Calculated properties

Task: estimate the DFT (r2SCAN) result for BaAgO2 (space group Cmmm, no. 65).
Answer: volume per atom 16.7 Å3/atom

Q: What does PET-MAD-S 1.6+D3(BJ) (machine-learned potential) give for post-perovskite MgGeO3 (space group Cmcm) (-1% biaxial strain in the (010) plane)?
A: The volume per atom is 8.9 Å3/atom.
When unstrained MgGeO3 (C2/c) is measured, the volume is 10.88 Å³/atom (293 K, diffraction).

Q: What does DFT (r2SCAN) give for GaAl2N3 (space group Imm2, no. 44)?
A: The volume per atom is 10.7 Å3/atom.

Task: estimate the DFT (r2SCAN) result for ordered CuGaSe1.5S0.5 (space group C2, no. 5) (pressurized to 4 GPa).
Answer: volume per atom 20.0 Å3/atom

Q: What does DFT (r2SCAN) give for Co3InN (space group Pm-3m, no. 221)?
A: The volume per atom is 11.1 Å3/atom.

Task: estimate the MACE-MPA-0 (machine-learned potential) result for K2NbRuO6 (space group P4/mmm).
Answer: volume per atom 12.9 Å3/atom

Q: What does DFT (LDA) give for CdBe3S3Se (space group Pmm2, no. 25) (uniaxial strain ε = -3% along [100])?
A: The volume per atom is 16.4 Å3/atom.

Q: What does PBEsol+D3(BJ) give for SnBiTe3 (space group R-3, no. 148)?
A: The volume per atom is 31.9 Å3/atom.

Task: estimate the rVV10 result for ZrPt2S4Se2 (space group Cm).
Answer: volume per atom 22.1 Å3/atom

Q: What does PET-OMAD-S (machine-learned potential) give for K2CdBr2Cl2 (space group C2/m, no. 12)?
A: The volume per atom is 29.9 Å3/atom.

Q: What does r2SCAN+D3(BJ)-ATM give for CaAg4P2 (space group Cmmm, no. 65)?
A: The volume per atom is 18.1 Å3/atom.

Task: estimate the DFT (PBEsol) result for Y3NbO7 (space group Cmcm).
Answer: volume per atom 12.8 Å3/atom

Q: What does DFT (PBEsol) give for TiRhAs (space group P-62m, no. 189)?
A: The volume per atom is 14.7 Å3/atom.
Experiment gives TiRhAs (Pnma) a volume of 14.88 Å³/atom (diffraction).

Task: estimate the DFT (LDA) result for CaPdBi (space group F-43m, no. 216).
Answer: volume per atom 24.1 Å3/atom

Q: What does EAM (force field) give for Cu3Pt (space group Pmm2) (remark: doubtful: it relaxed to a cell whose proportions differ from the given one's by over 8%)?
A: The volume per atom is 11.8 Å3/atom.

Q: What does DFT (LDA) give for Cs2Cd2SnTe4 (space group C2/m, no. 12)?
A: The volume per atom is 35.8 Å3/atom.

Task: estimate the PET-OMat-S (machine-learned potential) result for Co2NiAl3 (space group C2/m, no. 12).
Answer: volume per atom 12.2 Å3/atom

Task: estimate the DFT (PBEsol) result for In3AlP3N (space group Pmm2).
Answer: volume per atom 20.8 Å3/atom

Q: What does PBEsol+D3(BJ) give for Al3GaSb2Bi2 (space group Fmm2)?
A: The volume per atom is 29.4 Å3/atom.

Task: estimate the MS1 result for BaSrMgWO6 (space group F-43m) (at 7.5 GPa).
Answer: volume per atom 12.4 Å3/atom

Q: What does PET-OMat-S (machine-learned potential) give for rhombohedral barium bismuthate (space group R-3, no. 148) (uniaxial strain ε = -0.8% along [0001])?
A: The volume per atom is 17.2 Å3/atom.
When unstrained BaBiO3 (R-3) is measured, the volume is 16.52 Å³/atom (diffraction).

Q: What does MACE-MPA-0+D3(BJ) (machine-learned potential) give for titanium nitride bromide (TiNBr) (space group R-3m, no. 166)?
A: The volume per atom is 16.8 Å3/atom.
Experimentally, TiNBr (Pmmn) has a volume of 18.26 Å³/atom (diffraction).

Task: estimate the hybrid DFT (HSE06) result for LaPdSi (space group P-6m2, no. 187) (uniaxial strain ε = +2.4% along [1-100]).
Answer: volume per atom 22.5 Å3/atom

Task: estimate the DFT (LDA) result for PtNi3Ge2 (space group P4mm, no. 99).
Answer: volume per atom 12.6 Å3/atom

Task: estimate the optB86b-vdW result for ordered Sn0.2Ge0.8Se0.8Te0.2 (space group R3m, no. 160).
Answer: volume per atom 24.7 Å3/atom

Q: What does hybrid DFT (HSE06) give for Sn4S5 (space group I4/m, no. 87)?
A: The volume per atom is 24.4 Å3/atom.

Task: estimate the hybrid DFT (HSE06) result for Li4SrP2 (space group R-3m, no. 166).
Answer: volume per atom 17.6 Å3/atom

Q: What does rigid-ion Morse (force field) give for pyrite-type SnO2 (space group Pa-3) (+1% uniaxial strain along [111])?
A: The volume per atom is 11.2 Å3/atom.
As measured, unstrained SnO2 (P42/mnm) has a volume of 11.97 Å³/atom (diffraction).

Task: estimate the DFT (LDA) result for La3Sb2S (space group P-3m1, no. 164).
Answer: volume per atom 29.7 Å3/atom

Q: What does PET-OMAD-S (machine-learned potential) give for ordered PbCdS1.5Se0.5 (space group R-3m, no. 166)?
A: The volume per atom is 23.3 Å3/atom.

Task: estimate the DFT (PBEsol) result for BaPbLu4O8 (space group Amm2, no. 38) ((001) plane strained biaxially by -1.5%).
Answer: volume per atom 14.2 Å3/atom

Q: What does DFT (r2SCAN) give for Na3AgAu2C6 (space group C2/m)?
A: The volume per atom is 18.1 Å3/atom.